Task: estimate the DFT-r2SCAN result for Mo3Se8V (#187).
Answer: maximum local spin moment 1.095 μB

Q: What does r2SCAN+rVV10 give for a (010) slab of AgCoF4 (#65) (d_slab = 14.5 Å) (remark: not the ground state)?
A: The maximum local spin moment is 3.137 μB.

Task: estimate the DFT-PBEsol result for aluminum replacing germanium (Al_Ge) in F6GeK2Mn (#148) (1 of 4 replaced).
Answer: maximum local spin moment 4.269 μB

Task: estimate the PBEsol+SOC result for C2MgMnO6 (#148).
Answer: maximum local spin moment 4.505 μB and maximum absolute site-resolved orbital moment m_orb 0.000 μB

Task: estimate the PBEsol+U result for the (110) surface of Ca4FeO5 (I4/m) (10.4 Å film).
Answer: maximum local spin moment 3.708 μB

Q: What does DFT (LDA) give for Al2MnO8W (#65)?
A: The maximum local spin moment is 2.588 μB.

Q: What does DFT (LDA) give for a neutral native calcium interstitial (Ca_i) in Ca6Se8Zr (#225) (30-site supercell)?
A: The maximum local spin moment is 0.000 μB.

Q: What does DFT-r2SCAN give for MnNaO4Rb2 (#11)?
A: The maximum local spin moment is 1.547 μB.

Task: estimate the r2SCAN+D3(BJ) result for a (100) slab of CuNb2O6 (#2) (d_slab = 14.6 Å) (remark: not the ground state).
Answer: maximum local spin moment 0.692 μB

Q: What does r2SCAN+D3(BJ) give for KBaVF6 (P3m1)?
A: The maximum local spin moment is 1.633 μB.

Q: What does HSE12 give for Mo3Te8V (#25) (remark: doubtful)?
A: The maximum local spin moment is 1.825 μB.

Q: What does DFT-HSE06 give for a (100)-cut slab of BaNiO5Yb2 (around 7 Å in thickness) (remark: doubtful: the run may have ended in a false, metastable or unconverged electronic or spin state; 4f moments left out)?
A: The maximum local spin moment is 1.624 μB.

Task: estimate the DFT-r2SCAN result for InNiO3 (R3c).
Answer: maximum local spin moment 0.978 μB

Task: estimate the BEEF-vdW result for Cs4RuO4 (C2/m).
Answer: maximum local spin moment 1.277 μB

Q: What does HISS give for a 2D sheet of S4SnV (#13) (2 layers thick)?
A: The maximum local spin moment is 1.125 μB.

Q: What does DFT-r2SCAN give for zinc replacing indium (Zn_In) in Br5InSn2 (#69) (1 of 4 replaced)?
A: The maximum local spin moment is 0.414 μB.

Q: What does DFT-r2SCAN give for rhenium replacing germanium (Re_Ge) (6-fold site) in cubic spinel Ge3N4 (1 of 12 replaced) (remark: doubtful: differences from other cells or methods may come from unequal k-meshes, smearings or other settings)?
A: The maximum local spin moment is 1.684 μB.

Task: estimate the DFT-r2SCAN result for a neutral antimony antisite on the tellurium site (Sb_Te) (4-fold site) in a sheet of Sb2Te5 (35-site supercell).
Answer: maximum local spin moment 0.085 μB

Q: What does PBEsol+SOC give for BaF6Mo (#166)?
A: The maximum local spin moment is 1.660 μB and the maximum absolute site-resolved orbital moment m_orb is 0.681 μB.

Task: estimate the DFT-HSE06 result for a (100) slab of CNaNpO5 (#31) (d_slab = 4.9 Å).
Answer: maximum local spin moment 2.131 μB

Q: What does OFR2 give for C2ClN2NiRb (#139)?
A: The maximum local spin moment is 1.526 μB.

Q: What does DFT-PBEsol give for a (001) slab of rock-salt NdP (d_slab = 5.8 Å)?
A: The maximum local spin moment is 3.044 μB.

Task: estimate the DFT-HSE06 result for a 2D sheet of Ag2Br6Mo (#148) (1L).
Answer: maximum local spin moment 1.734 μB

Task: estimate the HSE03 result for the (100) surface of CrGeO4 (I41md) (9.3 Å film).
Answer: maximum local spin moment 2.433 μB

Task: estimate the DFT-HSE06 result for a (11-20) slab of CrNaSe2 (#160) (d_slab = 5.6 Å).
Answer: maximum local spin moment 3.479 μB

Q: What does LDA+U give for a (010) slab of O4TiV (#44) (d_slab = 9.4 Å)?
A: The maximum local spin moment is 0.879 μB.

Q: What does HISS give for a (100) slab of Ag2F8Rh (#12) (d_slab = 14.5 Å)?
A: The maximum local spin moment is 0.744 μB.

Task: estimate the DFT-HSE06 result for Gd3CI3 (P21/m).
Answer: maximum local spin moment 7.114 μB

Task: estimate the HSE06+D3(BJ) result for HfTiV2Se8 (C2/m).
Answer: maximum local spin moment 1.627 μB

Task: estimate the DFT-r2SCAN result for double perovskite La2LiMoO6.
Answer: maximum local spin moment 0.555 μB

Q: What does r2SCAN+rVV10 give for TlCoBiCl6 (P312)?
A: The maximum local spin moment is 2.660 μB.

In experiments on Ba2MoNiO6 (Fm-3m), the ordered moment is 2.04 μB (for Ni, by neutron diffraction, on a powder).
Task: estimate the DFT (LDA) result for double perovskite Ba2MoNiO6.
Answer: maximum local spin moment 1.565 μB